Simulation summary

| formula | space group | system | theory | remark | result | measured |
|---|---|---|---|---|---|---|
| AlNiO3 | R3c, #161 | - | MGGAC | - | calculated Eg 0.0 eV | - |
| CrFe5Tl2 | I4/mmm, #139 | - | LDA | - | net magnetization 1.3 μB/atom | - |
| PdGe | Cmcm | on the lattice of PdSb | LAK | - | DOS near EF (about ±0.2 eV) 0.724 states/eV per atom; average Fermi velocity 5.696 10⁵ m/s | - |
| Fe4ZnGa3 | R-3m, #166 | -1.6% strain applied along the [1-100] axis | PBEsol | - | calculated Eg 0.0 eV | - |
| BaPt2P | I41/amd, #141 | - | PET-OMat-S (machine-learned potential) | - | heat of formation -0.9 eV/atom | - |
| Nb7Ru | Im-3m | +3% uniaxial strain along [001] | PBEsol | - | DOS near EF (about ±0.2 eV) 1.021 states/eV per atom; strain energy Es 10.24 meV per atom; uniaxial tensile stress (negative in compression) 6.493 GPa | - |
| Hf2PdS6 | P-1, #2 | - | r2SCAN+D3(BJ) | - | volume 21 A^3/atom | - |
| Co2NiIr2Al5 | P-1, #2 | ordered P-1 structure | HSE06 | - | calculated Eg 0.0 eV | - |
| NiGeO3 | R32, #155 | R32 ordering, 88% unlike pairs | HSE06 | not the ground state | calculated Eg 2.7 eV | - |
| Mg6SSeTe4 | P3m1, #156 | - | PBEsol | - | volume 30 A^3/atom | - |
| φ-AgIn2 | I4/mcm | -0.75% uniaxial strain along [001] | r2SCAN+SOC | - | volume 22 A^3/atom | unstrained AgIn2 (I4/mcm): volume = 22.17 Å³/atom (diffraction) |
| HfPdFeGa | I-4m2, #119 | - | r²SCAN | - | heat of formation -0.5 eV/atom | - |